DFT results

- TiZrSnC (P63mc), on the lattice of ScZrSnC: SOGGA calculated band gap 0.00 eV
- Bi2 Ir2 S1 Se1 (P2_1): LDA volume 19.8 Å³ per atom
- rubidium tribromide (RbBr3) (P-1): B1WC calculated band gap 2.60 eV
- Ni1 Si2 Zr1 (P4/nmm), keeping the TiNiSi2 lattice: PBEsol resistivity from phonons at 300 K (in the basal plane) 13.91 μΩ cm, resistivity from phonons at 300 K (along c) 23.78 μΩ cm, electron-phonon coupling constant λ 0.236, electrons' mean free path at 300 K 8.730 nm
- Ba2S3 (Cmc21): r²SCAN static dielectric constant 17.7
- rubidium hexachlorostannate (Rb2SnCl6) (P-3m1): r²SCAN calculated smallest direct gap 3.040 eV; vs measured: Rb2SnCl6 (Fm-3m): optical gap = 4.42 eV (powder, diffuse reflectance)
- Cd1 Hg1 Se2 (Cm): Stillinger-Weber (force field) lowest optical phonon at the zone centre (negative if imaginary) 53.25 cm⁻¹
- InAl4P4As (R3m), +2% uniaxial strain along [1-100], other dimensions held: GFN1-xTB (tight binding) energy relative to the unstrained cell 3.133 meV/atom, uniaxial stress, positive in tension 2.211 GPa
- wurtzite zinc sulfide (P6_3mc): r2SCAN+D3(BJ) volume 19.3 Å³ per atom; vs measured: volume = 19.81 Å³/atom (diffraction)
- K1 P1 Sr1 (R-3m): PET-OMat-S (machine-learned potential) formation energy -0.64 eV per atom
- In1 Sc1 Te2 (P6_3/mmc): MACE-MPA-0 (machine-learned potential) bulk modulus 28 GPa
- Al2 Ca2 In1 (Immm): PBEsol formation energy -0.27 eV per atom
- B2 Lu1 Ru3 (P6/mmm): GAM calculated band gap 0.00 eV; vs measured: band gap = 0 eV (a metal, no gap)
- Be1 Cd1 Mg2 S4 (R3m): r²SCAN hole mass (harmonic mean over directions) 0.787 m_e
- LiTlZrF6 (P312), -1.5% biaxial strain in the (0001) plane: r²SCAN strain normal to the (0001) plane 1.634 %
- Al1 As3 N3 P1 (P3m1): LDA density of states within about 0.2 eV of the Fermi level 0.255 states/eV per atom